First-principles data

| Formula | Symmetry | System | Functional | Remark | Result | experiment |
|---|---|---|---|---|---|---|
| MoNbSi₄ | Cmmm, No. 65 | (100) face, film thickness 9.2 Å | PET-MAD-S 1.6 (machine-learned potential) | - | surface energy 2.14 J/m2 | - |
| PbSi₉ | R3m, No. 160 | - | GGA-PBE | - | lattice constant a 3.951 Å; lattice constant c 49.02 Å; density 3.457 g/cm³; mean distance to the nearest neighbour 2.390 Å; shortest distance between two atoms 2.345 Å | - |
| GaIn₂P₂Sb | P3m1, No. 156 | (112̄0) face, film thickness 4.3 Å | GGA-PBEsol | - | ionization energy 5.21 eV | - |
| TlMo₃Te₃ | P6₃/m, No. 176 | (0001) face, film thickness 11.4 Å | GGA-PBEsol | - | surface energy 0.90 J/m2 | - |
| lead(II) bromide | Pnma, No. 62 | 2D sheet, 1L nanosheet | DFT-LDA | - | electron affinity 4.62 eV | - |
| Ag₃Na₂Cl₅ | C2/m, No. 12 | - | GGA-PBEsol | - | lowest optical phonon at the zone centre (negative if imaginary) 40.61 cm⁻¹ | - |
| Hf2TiCN2 | I4mm | - | DFT-LDA | - | density of states within about 0.4 eV of the Fermi level 0.301 states/eV per atom | - |
| Ti₆CN₅ | P2/m, No. 10 | Pb-on-Ti substitution (site 2 of 4), sublattice concentration 1/12 | r²SCAN | - | density of states within about 0.4 eV of the Fermi level 0.398 states/eV per atom | - |
| C | R-3m | sheet, 2 layers | optB86b-vdW | doubtful | work function 4.40 eV | C (P63/mmc): work function 4.8 eV (film, 7 layers, Kelvin probe force microscopy in ultra-high vacuum) |
| wurtzite magnesium oxide | P6₃mc, No. 186 | (101̄0) face, film thickness 14.3 Å | r2SCAN+rVV10 | - | ionization energy 5.70 eV | MgO (Fm-3m): ionisation energy 6.7 eV (MIES) |
| Nb₃ZrC₄ | R3̄m, No. 166 | Ti-on-Zr substitution, sublattice concentration 1/4 | GGA-PBEsol | - | substitution energy 0.18 eV | - |
| AlGa | R3̄m, No. 166 | (101̄0) face, film thickness 10.0 Å | GGA-PBEsol | - | work function 4.16 eV | - |
| HgMgI₄ | P2₁/m, No. 11 | - | PET-MAD-S 1.6+D3(BJ) (machine-learned potential) | - | volume 40.1 Å³/atom | - |
| moganite (silica) | - | - | non-SCC DFTB (tight binding) | - | volume 12.5 Å³/atom | volume 12.67 Å³/atom (298 K, diffraction) |
| Ti₄PbBa₃O₁₂ | I4mm, No. 107 | - | r²SCAN | doubtful: it includes the strain energy of another functional's geometry | energy of mixing from PbTiO3 and BaTiO3 in the P4mm structure 3.229 meV/atom | - |
| TaSiC₂ | P3m1, No. 156 | - | GGA-PBE | - | lattice constant a 3.222 Å; lattice constant c 11.02 Å | - |
| GeSiN₂O | P2₁, No. 4 | (100) face, film thickness 14.4 Å | DFT-LDA | doubtful: it includes the strain energy of another functional's geometry | surface energy 1.84 J/m2 | - |
| ZnCdTe₂ | P3m1, No. 156 | (112̄0) face, film thickness 11.0 Å | r²SCAN | - | mean distance to the nearest neighbour 2.666 Å; distance between the film's outermost nuclei 9.577 Å; shortest distance between two atoms 2.575 Å | - |
| SiGe | P3m1, No. 156 | (112̄0) face, H-terminated 6.0 Å slab | GGA-PBE | - | electron affinity 3.29 eV | - |
| ScGaZnO4 | R3m | Cd substituting for Sc, 1 in 4 | DFT-LDA | - | net spin moment of the cell 1 μB; largest spin moment on one atom 0.142 μB | - |
| MoWS₄ | Pm, No. 6 | 2D sheet, 2-layer slab | PBE+D3(BJ) | - | cleavage energy 0.56 J/m2 | - |
| W₃O₈ | Cmmm, No. 65 | - | PET-OMat-S (machine-learned potential) | - | volume 12.1 Å³/atom | - |
| NbVO₅ | P1, No. 1 | - | GGA-PBE | - | density 3.926 g/cm³; mean distance to the nearest neighbour 1.770 Å; mean distance from V to its 6 nearest neighbours 1.971 Å | - |
| AlGaInN₃ | P3m1, No. 156 | C-on-N substitution (next to 1 Ga and 3 In), sublattice concentration 1/18 | DFT-LDA | doubtful: the moment doesn't fit the electron count, so bands are partly filled on this k-mesh | calculated widest gap near the Fermi level 0.251 eV; calculated gap between filled and empty levels 0.000 eV | - |